Within PBEsol, Cu3Ti2Hf in #164 is found to have a calculated band gap of 0.00 eV.

Within HSE06, In2Ga2AlP5 in Imm2 is found to have a calculated band gap of 2.25 eV.

yttrium sulfofluoride (YSF) in #187 (on the lattice of YSeF) was studied in DD-RSH-CAM, where its calculated band gap equals 3.29 eV.

Within HSE06, Li3Lu2ScTe6 in P-31m is found to have a calculated band gap of 1.51 eV.

Within B3LYP, Ga2BP3 in #156 (-2.4% uniaxial strain along [0001]) is found to have a calculated band gap of 2.05 eV.

Within PBEsol, AlB3N4 in #215 (+1.5% uniaxial strain along [111]) is found to have a calculated band gap of 3.37 eV.

Ga2Se2Te in #160 (on the lattice of Sb2Se2Te) was studied in HSE06, where its calculated band gap equals 0.00 eV.

Within PBEsol, Ni3ZnY2 in #166 is found to have a calculated band gap of 0.00 eV.

Within HSE06+D3, ZrN2O6F2 in P-3m1 is found to have a calculated band gap of 4.61 eV.

BiAuS2 in #166 (-1.5% biaxial strain in the (0001) plane) was studied in HSE06, where its calculated band gap equals 1.41 eV.

Ta2AgF12 in P-1 was studied in HSE12, where its calculated band gap equals 0.00 eV.

In the lab, V2CGe (MAX phase, P63/mmc) shows a band gap of 0 eV (a metal, no gap). V2CGe in #160 was studied in PBEsol, where its calculated band gap equals 0.00 eV.

Experiment gives HfO2 (phase not stated) a band gap of 5.8 eV (approximate value). hafnium dioxide (HfO2) in #205 was studied in HSE06, where its calculated band gap equals 5.55 eV.

ordered BeSn0.5Si0.5As2 in #82 (-0.8% biaxial strain in the (110) plane) was studied in HISS, where its calculated band gap equals 1.61 eV.

SnHf2S4TeSe in #8 was studied in rev-vdW-DF2, where its calculated band gap equals 0.00 eV.

CuLa2O2 in #139 was studied in LDA, where its calculated band gap equals 0.00 eV.

SnGa2Sr3Si in #44 (+1.5% shear strain between [001] and [100]) was studied in r²SCAN+rVV10+SOC, where its calculated band gap equals 0.00 eV.

Within HSE06+D3(BJ), ordered WSe0.75S0.25Te in #8 is found to have a calculated band gap of 1.23 eV.

La2W4SiGe3C2 in I4mm (+1.6% uniaxial strain along [110]) was studied in LDA, where its calculated band gap equals 0.00 eV.

Within HSE06, NbCsRb2S4 in #121 is found to have a calculated band gap of 3.48 eV.

BSF in #11 was studied in r²SCAN+D3(BJ), where its calculated band gap equals 3.30 eV.

Within DD-RSH-CAM, PtKRbF6 in #149 is found to have a calculated band gap of 10.38 eV.

Cd3ZnMg2Se6 in #1 was studied in HSE06, where its calculated band gap equals 2.42 eV.

Within r²SCANh, ordered Si2.5Ge0.5C2 in #82 is found to have a calculated band gap of 1.68 eV.

BiNd2O2 in #139 was studied in HSEsol, where its calculated band gap equals 0.00 eV.

Experimentally, unstrained W2B (I4/mcm) has a band gap of 0 eV (a metal, no gap). tungsten hemiboride (W2B) in #140 (-1.5% biaxial strain in the (110) plane) was studied in OFR2, where its calculated band gap equals 0.00 eV.

In the lab, GeS2 (amorphous, glass) shows an optical gap of 3.2 eV (approximate). Within WC+SOC, germanium disulphide (GeS2) in #136 is found to have a calculated band gap of 0.00 eV.

SrRbSb in #129 was studied in HSE06, where its calculated band gap equals 1.76 eV.

KH4WNS4 in I-4 was studied in optPBE-vdW, where its calculated band gap equals 1.95 eV.

Within CAM-B3LYP, stannite-type AZTS (+1% biaxial strain in the (001) plane) is found to have a calculated band gap of 4.04 eV.

HfSe5 in Cmcm was studied in LDA, where its calculated band gap equals 0.00 eV.

PbGe2Cl6 in #12 was studied in HSE06, where its calculated band gap equals 3.83 eV.